Computed values

| Compound | Symmetry | Case | Method | Remark | Result | observed |
|---|---|---|---|---|---|---|
| ZrO<sub>2</sub>(100) slab | Pca2<sub>1</sub> | - | r2SCAN+rVV10 | perhaps lowered by a distortion | specific surface energy 1.70 J/m^2 | ZrO2 (monoclinic, P21/c): mean surface energy 1.9 J/m² (surface enthalpy, derived from experimental data) |
| K2Te2 | P63/mmc | - | HSE06 | - | computed minimum direct band gap 1.45 eV; computed E<sub>g</sub>^SOC 1.18 eV | - |
| bilayer ruthenate Ca<sub>3</sub>Ru<sub>2</sub>O<sub>7</sub> | - | - | r2SCAN+U | - | atomic volume 12.2 Å³/atom | - |
| Sc<sub>2</sub>AlN | C2/c | - | HSE06 | - | computed E<sub>g</sub> 0.00 eV | - |
| RbAs | P2<sub>1</sub>2<sub>1</sub>2<sub>1</sub> | - | r2SCAN+rVV10 | - | atomic volume 33.8 Å³/atom | volume 34.27 Å³/atom (diffraction) |
| Zn<sub>2</sub>SiO<sub>4</sub> | I-42d | Cl<sub>i</sub> | r2SCAN, against HSE06's band edges | - | donor transition level below the conduction band minimum 2.15 eV; acceptor CTL w.r.t. VBM 2.58 eV; energy separation between the deepest defect level and the nearest band edge 2.15 eV | - |
| NiGaO<sub>3</sub> | P-1 | - | r2SCAN+U | - | elastic shear modulus 97 GPa; elastic modulus (E) 252 GPa | - |
| LuNiGa(210) slab | Pnma | no spin | r²SCAN | - | specific surface energy 1.50 J/m^2 | - |
| HfTe<sub>2</sub> | P-3m1 | - | vdW-DF-cx | - | exfoliation energy (E<sub>exf</sub>) 25.7 meV Å⁻² | - |
| LaY<sub>15</sub>Au<sub>16</sub> | Fm-3m | - | r²SCAN | - | magnetic moment 0.00 μ_B/atom | - |
| Mg3ZnS4 | P-43m | S vacancy | r2SCAN, against HSE06's band edges | - | donor transition level below the conduction band minimum 1.91 eV; acceptor CTL w.r.t. VBM 3.92 eV; energy separation between the deepest defect level and the nearest band edge 1.91 eV | - |
| LiSi<sub>2</sub>N<sub>3</sub> | Cmc2<sub>1</sub> | - | HSE06 | - | computed minimum direct band gap 6.97 eV | - |